Computed values

With revM11, we obtain for Zn₂Be₂STe₃ (R3m) (+2.25% shear strain between [11-20] and [0001]) a calculated direct band gap of 6.829 eV.

With r2SCAN+D3(BJ), we obtain for P₄SeO₇ (P1̄) a calculated direct band gap of 3.763 eV.

With DFT-LDA, we obtain for C₆F₈O₄ (P1̄) (+1.5% uniaxial strain along [100]) a calculated direct band gap of 3.081 eV.

With MS0, we obtain for GaZnAsS (R3m) (+1.6% biaxial strain in the (0001) plane, other dimensions held) a calculated direct band gap of 1.222 eV.

With DFT (PBEsol), we obtain for ZnPbSeTe (Cc) a calculated direct band gap of 1.210 eV.

Calculations on wurtz-stannite CdCu₂SiS₄ (at 7.5 GPa) with HSE12 yield a calculated direct band gap of 3.066 eV and a median optical transition energy of 7.534 eV. As measured, CdCu2SiS4 (Pmn21) at ambient pressure has a band gap of 2.52 eV (powder, UV/Vis/NIR diffuse reflectance).

With HSE06+D3, we obtain for C₆H₁₆Ga₂Cl₄N₂ (P1̄) a calculated direct band gap of 6.427 eV.

With DFT (r2SCAN), we obtain for wurtzite ZnSe (P6₃mc) a calculated direct band gap of 1.918 eV. As measured, it has a band gap of 2.8 eV (wurtzite, 0 K, direct).

Calculations on C₅H₁₃Cl₃N₂Cd (P2₁) with DD-r2SCANH yield a calculated direct band gap of 7.936 eV.

Calculations on ZnHgCd₂S₄ (Pm) (+1.5% biaxial strain in the (001) plane) with HSE06@PBE yield a calculated direct band gap of 1.656 eV.

Calculations on InGaPAs (Pmm2) with QSGW yield a calculated direct band gap of 1.474 eV.

With PBE0-1/3, we obtain for Li₁₂As₂BiP (Imm2) (-2.4% uniaxial strain along [010]) a calculated direct band gap of 3.025 eV.

With SCAN0, we obtain for C4H10N4O2 (P21/c) a calculated direct band gap of 6.811 eV.

Calculations on Ti₂GeSiO₈ (I4̄) with TASK yield a calculated direct band gap of 3.274 eV.

With MS-B86bl, we obtain for CaMgPH (P63mc) a calculated direct band gap of 2.734 eV.

With HSE06+D3, we obtain for C₈H₁₂S₄ (P1̄) (at 1 GPa) a calculated direct band gap of 2.648 eV.